[N12] LaAuInGa₂ [No. 44], (100) surface, 4.3 Å film: surface energy = 0.94 J m-2
[HSE12] MgSiPAs, slab cut parallel to the (010) plane, about 8 Å thick ({110} on the underlying tetragonal axes): electron affinity (EA) = 4.04 eV
[SevenNet-0+D3(BJ) (machine-learned potential)] YSeS [P1]: Debye temperature from elastic constants = 233.7 K
[DFT (r2SCAN)] MnCo3 [R-3m], (0001) surface, 9.9 Å film (remark: doubtful: it includes the strain energy of another functional's geometry): surface energy = 2.10 J m-2
[hybrid DFT (HSE06)] PbRuTeO6 [P312], (11-20) surface, 7.9 Å film: ionization potential (IP) = 6.62 eV
[HSE06+D3(BJ)] ordered BiSeCl₀.₅I₀.₅ [No. 156], substitutional Ti on the Bi site (Ti(Bi)) (6-fold site), 1 in 8 (remark: doubtful): calculated largest eigenvalue gap in the neighborhood of the Fermi level = 1.561 eV
[DFT (r2SCAN)] Sn₂TiO₄ [No. 135], substitutional Rh on the Ti site (Rh(Ti)), 1 in 4: a-axis lattice constant = 8.476 Å, lattice constant c = 5.934 Å, mean dopant–neighbour distance over the 6 closest atoms = 2.047 Å, relative variation of the volume per atom = -1.160 %
[PET-OMat-S (machine-learned potential)] TaRh₄ [No. 139]: Hill-averaged shear modulus GH = 110.6 GPa, modulus of elasticity (Hill average) = 286.2 GPa, single-crystal elastic constant C11 = 397.5 GPa, single-crystal elastic constant C12 = 116.5 GPa, single-crystal elastic constant C13 = 169.9 GPa, single-crystal elastic constant C33 = 374.4 GPa
[PET-MAD-S 1.6 (machine-learned potential)] HfMo₃ [No. 71]: bulk modulus B = 179 GPa
[DFT (r2SCAN)] Ca₂MgWN₄ [No. 31]: mh* (harmonic average over directions) = 2.175 mₑ
[HSE12] ordered GaP₀.₅As₀.₅ [No. 11], (010) surface, 9.8 Å film: calculated energy band gap = 1.58 eV [lab value: bulk GaP0.5As0.5 (alloy, F-43m): band gap 2.0 eV (300 K)]
[HSE12s] WTaAs₃ [No. 12], (100) surface, 22.1 Å film: work function Φ = 4.99 eV
[DFT (r2SCAN)] Sc5MnCu4 [P4/mmm], (110) surface, 6.7 Å film: electronic DOS in a window of about ±0.2 eV centered on the Fermi energy = 0.888 states/eV per atom, max. atomic spin moment ms = 3.869 Bohr magnetons
[DFT-LDA] TcBr₃ (technetium tribromide) [No. 59], neutral vacancy on the Tc sublattice (V(Tc)), 32-atom cell: electronic DOS in a window of about ±0.4 eV centered on the Fermi energy = 0.981 states/eV per atom
[optB88-vdW] Mg₈Pd₁₉AuP₈ [No. 139]: electronic DOS in a window of about ±0.4 eV centered on the Fermi energy = 0.235 states/eV per atom
[PET-OMat-S (machine-learned potential)] half-Heusler TaCoSn: bulk modulus B = 166 GPa